Computed values

When Zr3ZnP (Cmcm) (on the lattice of Zr3SiP) is calculated with r2SCAN, the calculated band gap is 0.0 eV.
We ran DSH on Mg2ScVO6 (R3) and found that its calculated band gap is 4.9 eV.
When In₃B₅N₅As₃ (P3m1) is calculated with rev-vdW-DF2, the calculated band gap is 0.0 eV.
When NbWMoSe6 (Cm) is calculated with HSE06, the calculated band gap is 0.0 eV.
When BaPb₃S₄ (Cmmm) is calculated with r2SCAN, the calculated band gap is 1.2 eV.
We ran SOGGA11-X on ordered Tl₂Cd₀.₅Hg₀.₅SiTe₄ (P4̄2m) and found that its calculated band gap is 2.5 eV.
We ran HSE06+D3(BJ) on CaS2 (P-3m1) and found that its calculated band gap is 0.0 eV.
We ran PBEsol on ordered Mg₀.₅Zn₀.₅O (R3m) and found that its calculated band gap is 1.4 eV. Experiment gives Mg0.5Zn0.5O (alloy, P63mc) a band gap of 4.5 eV (film).
When Hf6InBi (Pm-3) is calculated with v2-sregTM, the calculated band gap is 0.0 eV.
We ran HSE06 on SrCaIrPtSn4 (Amm2) (+1% biaxial strain in the (001) plane, other dimensions held) and found that its calculated band gap is 0.0 eV.
When Ni₆AlTe₂ (I4mm) is calculated with HSE06, the calculated band gap is 0.0 eV.
When cyanogen (Pbca) ((001) in-plane biaxial strain of +2%, no out-of-plane cell relaxation) is calculated with HSEsol, the calculated band gap is 6.3 eV.